Ba$_2$Nb$_5$O$_9$ (P4/mmm, #123)
functional: HSE06
N(E) within ~0.4 eV of E$_F$: 0.114 states/eV per atom

In6N2P3Sb (Pm), neutral N vacancy (site 2 of 2), 24-atom cell
functional: PBEsol
N(E) within ~0.4 eV of E$_F$: 0.186 states/eV per atom

BaNbAs (P4/nmm, #129)
functional: MS-PBEl
N(E) within ~0.4 eV of E$_F$: 0.436 states/eV per atom

ZrCuAl (Imma, #74), Hf substitutional on Zr (Hf$_{Zr}$), 25% Hf
functional: PBEsol
N(E) within ~0.4 eV of E$_F$: 0.932 states/eV per atom

La$_2$CrGa$_6$ (Fm$\bar{3}$m, #225)
functional: PBEsol
remark: not the ground state
N(E) within ~0.4 eV of E$_F$: 0.498 states/eV per atom
spin polarisation in the vicinity of the Fermi level: 21.90 %
maximum local spin moment: 1.909 Bohr magnetons

Ti$_2$PSb (P6$_3$/mmc, #194)
functional: PBEsol
N(E) within ~0.4 eV of E$_F$: 0.466 states/eV per atom

Zr$_5$TiN$_6$ (C2/m, #12), neutral Ti-on-Zr antisite (Ti$_{Zr}$) (site 3 of 3), 36-atom cell
functional: r2SCAN
N(E) within ~0.4 eV of E$_F$: 0.386 states/eV per atom

MgV$_2$O$_4$ (I4$_1$/amd, #141)
functional: BEEF-vdW
N(E) within ~0.4 eV of E$_F$: 0.608 states/eV per atom
maximum local spin moment: 1.657 Bohr magnetons
experimental value: ordered moment = 0.7 μB (for V, neutron diffraction)

Ta$_3$W$_2$Mo$_2$P$_7$ (P3m1, #156), Ti substitutional on W (Ti$_{W}$) (site 1 of 2), 1 in 6
functional: r2SCAN
N(E) within ~0.4 eV of E$_F$: 0.352 states/eV per atom

Ti5Ge3 (P63/mcm), Ir substituting for Ge, 1 in 12
functional: r2SCAN
N(E) within ~0.4 eV of E$_F$: 0.743 states/eV per atom

Ti$_4$Nb$_4$Rh (I4/mmm, #139), neutral Nb-on-Ti antisite (Nb$_{Ti}$), 27-atom cell
functional: BLYP
N(E) within ~0.4 eV of E$_F$: 1.347 states/eV per atom

Cu$_2$CdSnSe$_2$Te$_2$ (Fmm2, #42), I substitutional on Te (I$_{Te}$), 1 in 8
functional: rev-vdW-DF2
remark: doubtful: the average over energy may be far from the value at the Fermi level itself, and can even change the other way
N(E) within ~0.4 eV of E$_F$: 0.188 states/eV per atom

Ca$_5$Hg$_3$ (Fmmm, #69), In substitutional on Hg (In$_{Hg}$) (9-fold site), 1 in 12
functional: r2SCAN
N(E) within ~0.4 eV of E$_F$: 0.822 states/eV per atom

LaAl$_4$ (Immm, #71), Hf substitutional on La (Hf$_{La}$), 1 in 5
functional: r2SCAN
N(E) within ~0.4 eV of E$_F$: 0.479 states/eV per atom

BaAuZn$_2$Ge (I4mm, #107), neutral Zn monovacancy (V$_{Zn}$), 25-atom cell
functional: HSE06
N(E) within ~0.4 eV of E$_F$: 0.304 states/eV per atom

Sc2ZrO (Cmmm), neutral Sc vacancy, 36-atom cell
functional: r2SCAN+rVV10
N(E) within ~0.4 eV of E$_F$: 0.856 states/eV per atom

MnAu7In2Sb2 (I4/mmm), neutral In vacancy, 24-atom cell
functional: r2SCAN
remark: not the ground state
N(E) within ~0.4 eV of E$_F$: 0.399 states/eV per atom
spin polarisation in the vicinity of the Fermi level: -2.82 %
total magnetic moment per cell: 9.333 Bohr magnetons
maximum local spin moment: 4.461 Bohr magnetons

Mn$_2$Co$_3$Pt$_4$Ni$_3$ (P2/m, #10)
functional: PBEsol
N(E) within ~0.4 eV of E$_F$: 1.345 states/eV per atom
spin polarisation in the vicinity of the Fermi level: -10.77 %
maximum local spin moment: 3.186 Bohr magnetons

Ti2Rh (I4/mmm), Lu substituting for Rh, 1 in 9
functional: r2SCAN
N(E) within ~0.4 eV of E$_F$: 0.829 states/eV per atom

Ag$_2$Cu$_7$Al$_3$ (Imm2, #44), neutral Al monovacancy (V$_{Al}$) (next to 2 Ag and 10 Cu), 36-atom cell
functional: HSEsol
N(E) within ~0.4 eV of E$_F$: 0.239 states/eV per atom

La$_4$O (R$\bar{3}$m, #166), Cl substitutional on O (Cl$_{O}$), 1 in 7
functional: HSE12s
N(E) within ~0.4 eV of E$_F$: 0.878 states/eV per atom

SnPtS$_2$Te$_2$ (Imm2, #44), Sb substitutional on Te (Sb$_{Te}$) (next to 2 Pt and 1 Sn), 1 in 8
functional: PBEsol
N(E) within ~0.4 eV of E$_F$: 0.292 states/eV per atom

Sc$_3$Si$_5$ (P31m, #157), Ge substitutional on Si (Ge$_{Si}$) (6-fold site), 1 in 15
functional: r2SCAN
N(E) within ~0.4 eV of E$_F$: 0.357 states/eV per atom

δ-Pd$_2$Al$_3$, Zr substitutional on Al (Zr$_{Al}$) (6-fold site), 5.56% Zr
functional: optB88-vdW
N(E) within ~0.4 eV of E$_F$: 0.290 states/eV per atom

Hf$_4$C$_2$SbTe (P$\bar{6}$m2, #187), Mo substitutional on Sb (Mo$_{Sb}$), 1 in 4
functional: rMS-RPBEl
N(E) within ~0.4 eV of E$_F$: 0.349 states/eV per atom

SrPdAg$_4$ (F$\bar{4}$3m, #216)
functional: optB88-vdW
remark: doubtful: the average over energy may be far from the value at the Fermi level itself, and can even change the other way
N(E) within ~0.4 eV of E$_F$: 0.293 states/eV per atom

Ir$_2$AgZn$_9$ (P4/mmm, #123), Al substitutional on Zn (Al$_{Zn}$) (site 1 of 4), 1 in 36
functional: r2SCAN
N(E) within ~0.4 eV of E$_F$: 0.275 states/eV per atom

AuAg$_2$ (Fddd, #70), Cu substitutional on Ag (Cu$_{Ag}$) (next to 8 Ag and 4 Au), 1 in 16
functional: PBEsol
N(E) within ~0.4 eV of E$_F$: 0.289 states/eV per atom

LaCu$_2$Zn$_4$ (I4/mmm, #139), Y substitutional on La (Y$_{La}$), 1 in 4
functional: optB88-vdW
N(E) within ~0.4 eV of E$_F$: 0.317 states/eV per atom

Mo2Ge3 (C2/m)
functional: HSE06
N(E) within ~0.4 eV of E$_F$: 0.385 states/eV per atom

MnAu$_{12}$Ag$_3$ (P4/mmm, #123), neutral Ag monovacancy (V$_{Ag}$) (site 1 of 2), 32-atom cell
functional: r2SCAN
N(E) within ~0.4 eV of E$_F$: 0.315 states/eV per atom
spin polarisation in the vicinity of the Fermi level: -7.26 %
total magnetic moment per cell: 9.341 Bohr magnetons
maximum local spin moment: 4.486 Bohr magnetons

TaSn4Se10 (P-3m1), Sb substituting for Sn (site 2 of 2), 1 in 12
functional: LDA
N(E) within ~0.4 eV of E$_F$: 0.238 states/eV per atom